Calculated properties

HSE06 predicts that a neutral native oxygen interstitial (O_i) in MgO8P2Si [Amm2] (24-atom cell) (remark: doubtful) has a calculated largest spacing between adjacent energy levels near the Fermi level of 3.010 eV. PBE+D3(BJ) gives an arsenic dopant on a carbon site (As_C) in CPb2Se2 [I-4m2] (1 in 5) a DOS within ~0.4 eV of EF of 0.279 states/eV per atom. optB88-vdW predicts that a two-dimensional structure of HfSeTe [P3m1] (2 layers) has a DOS within ~0.2 eV of EF of 0.191 states/eV per atom. r2SCAN+D3(BJ) gives the (001) surface of alpha-PbO2-type GeO2 [Pbcn] (9.7 Å film) an IP of 7.93 eV. PBE gives the CoCu(10-10) surface [P-3m1] (6.5 Å film) a calculated E_gap of 0.00 eV. PBE predicts that the As2In3N(100) surface [I-4m2] (4.1 Å film) has an E_vac − E_CBM of 4.25 eV. PET-OMat-S (machine-learned potential) predicts that SnSiC2 [P63mc] (remark: without LO-TO splitting) has a highest optical phonon frequency at Γ of 865 cm-1. PET-MAD-S 1.6 (machine-learned potential) gives Cd substituting for In in InGa3Te4 [P3m1] (1 in 4) (remark: doubtful: it includes the strain energy of another functional's geometry) a substitution energy of 0.61 eV. PBEsol gives the neutral lutetium vacancy (V_Lu) in Cu5Lu [I-4m2] (under -2% of biaxial strain in the (001) plane, 24-atom cell, Cu-rich) a defect formation enthalpy ΔHf of 2.45 eV. PBEsol predicts that the Ge4NbTi(110) surface [F222] (8.6 Å film) has a mean nearest-neighbour distance of 2.583 angstrom, a film thickness (nucleus to nucleus) of 7.724 angstrom and a smallest interatomic separation of 2.527 angstrom. LDA gives a sulfur dopant on a nitrogen site (S_N) (site 2 of 2) in CN3Ti8 [Cmmm] (1 in 6) a DOS within ~0.4 eV of EF of 0.551 states/eV per atom. As measured, Ag3In (Pm-3m) has a = 4.144 Å (diffraction). r2SCAN predicts that α′-Ag3In [Pm-3m] has a unit-cell parameter a of 4.188 angstrom, a crystallographic density Dx of 9.912 g/cm3, a mean nearest-neighbour distance of 2.961 angstrom and an average distance from Ag to its 12 nearest neighbors of 2.961 angstrom. In the lab, CdGa2S4 (I-4) shows an electron mass of 0.21 m_e (single crystal, along c, 10 K, analysis of measured exciton spectra). r2SCAN predicts that CdGa2S4 [C2] has an average electron effective mass of 0.24 m_0. PBEsol predicts that ordered Ge0.5Si0.5C [R3m] has an atomic volume of 11.2 Å^3/atom. As measured, In0.5Ga0.5N (alloy, wurtzite, P63mc) has a band gap of 1.75 eV (film, 295 K, optical absorption). PBE predicts that the ordered In0.5Ga0.5N(100) surface [Pmn21] (5.1 Å film) has a calculated smallest valence-to-conduction band gap at the same k-point of 0.539 eV. vdW-DF predicts that neutral sulfur on the tungsten site (S_W) in NbS4W [R3m] (24-atom cell) has a DOS within ~0.4 eV of EF of 0.527 states/eV per atom. PBEsol predicts that the MoNTa(100) surface [P4/nmm] (6.2 Å film) has a workfunction of 3.95 eV. PBE+D3 predicts that Al4As3O16P [I-4] has an atomic volume of 15.5 Å^3/atom. PBE gives Ga substituting for Ti in vacancy-ordered double perovskite Rb2TiCl6 [Fm-3m] (1 in 4) a substitution energy of 4.56 eV. LDA predicts that a two-dimensional structure of InS [C2/m] (5 layers) has a hole effective mass mh* harmonically averaged over directions of 0.789 m_0. PBE gives the neutral antimony vacancy (V_Sb) in NaO3Sb [Fd-3m] (40-atom cell) a mean outward NN displacement Δr around the defect of 0.278 angstrom and a maximum host-atom displacement of 0.522 angstrom. PBE predicts that a niobium dopant on a zirconium site (Nb_Zr) in C3Hf2NZr2 [C2/m] (under +0.8% of biaxial strain in the (10-10) plane (on the ordered crystal's own axes), 25% Nb) has a unit-cell parameter a of 5.630 angstrom, a lattice parameter b of 3.320 angstrom, a unit-cell edge length c of 10.97 angstrom, an average distance from the dopant site to its 6 nearest neighbors of 2.291 angstrom and a ΔV_atom/V_atom of -0.892 %. LDA gives MoSeTe [P-6m2] a calculated largest spacing between adjacent energy levels near the Fermi level of 0.593 eV and a calculated energy gap between occupied and unoccupied states of 0.593 eV. MACE-MPA-0 (machine-learned potential) gives a bismuth dopant on a germanium site (Bi_Ge) in ordered Ge0.5Si0.5O2 [I41md] (1 in 6) a substitution energy of 4.67 eV. HSE03 gives NbO8Ta2Ti [Imm2] (remark: doubtful) a maximum local spin moment of 0.613 Bohr magnetons. PET-OMat-S (machine-learned potential) gives ordered Cd0.625Hg0.25Zn0.125Se [Cm] an arithmetic mean of the Voigt and Reuss shear moduli of 15.61 GPa, a VRH Young's modulus of 41.93 GPa and a polycrystalline Poisson's ratio ν (Hill average) of 0.343. HSE06+D3(BJ) gives AlNa3P2 [Ibam] a calculated E_gap of 2.22 eV. MACE-MPA-0 (machine-learned potential) gives the ordered Hf0.5Ti0.5C(110) surface [P4/mmm] (4.5 Å film) a surface energy per unit area of 1.98 J m⁻². PBE gives the In(10-10) surface [P63/mmc] (11.6 Å film) a DOS within ~0.2 eV of EF of 0.454 states/eV per atom. PBEsol gives AlAsW [I4mm] a DOS within ~0.2 eV of EF of 0.153 states/eV per atom and a mean magnitude of the group velocity on the Fermi surface of 4.217 10⁵ m/s. Experiment gives Al3GaO6 (alloy, R-3c) a band gap of 7.88 eV (film, XPS energy-loss onset). PBEsol predicts that Zn substituting for Al (site 3 of 3) in Al3GaO6 [R3] (1 in 12) has a calculated largest spacing between adjacent energy levels near the Fermi level of 4.338 eV and a calculated energy gap between occupied and unoccupied states of 0.000 eV. PET-OMat-S (machine-learned potential) gives the AuHf2(001) surface [I4/mmm] (5.9 Å film) a surface energy per unit area of 2.37 J m⁻².